Calculated properties

Formula	Space group	Functional	Result	experiment
triclinic C4H5ON2Br	P-1, No. 2	r²SCAN+rVV10	stiffness coefficient c44 2.8 GPa; stiffness coefficient c55 10.0 GPa; stiffness coefficient c66 8.1 GPa; stiffness coefficient c14 -0.6 GPa; stiffness coefficient c15 7.9 GPa; stiffness coefficient c16 -2.9 GPa	-
B2 AlNi	-	r2SCAN	G 84.9 GPa; modulus of elasticity 220 GPa; Poisson ratio 0.29; calculated density 6.06 g/cc; bulk modulus 178 GPa; AU 1.8	shear modulus = 71.5 GPa (B2, 298 K), Young's modulus = 206 GPa (B2), Poisson's ratio = 0.31 (single crystal, aggregate average of measured single-crystal constants), density = 5.9 g/cm³ (298 K), bulk modulus = 166 GPa
CrVO4-type TiPO4	Cmcm	HSE06	calculated direct band gap 3.29 eV	-
monoclinic ThPbNa2Se4	P2/m, No. 10	r²SCAN+rVV10	nearest-neighbour Th–Se distance 2.88 Å; nearest-neighbour Na–Se distance 2.98 Å; nearest-neighbour Pb–Se distance 3.04 Å	-
orthorhombic Ca3SiAs4	Pnma, No. 62	HSE06	calculated band gap 1.7 eV	-
Rb4SnS4	P-43n	HSE06	calculated band gap 3.7 eV	-
ZrOF2	Pnna	r²SCAN+SOC	bandgap (r2SCAN, SOC included) 5.23 eV	-
monoclinic Pd6Mn2Sb	C2/m, No. 12	r2SCAN	stiffness coefficient c11 204 GPa; stiffness coefficient c12 127 GPa; stiffness coefficient c13 108 GPa; stiffness coefficient c22 185 GPa; stiffness coefficient c23 119 GPa; stiffness coefficient c33 223 GPa	-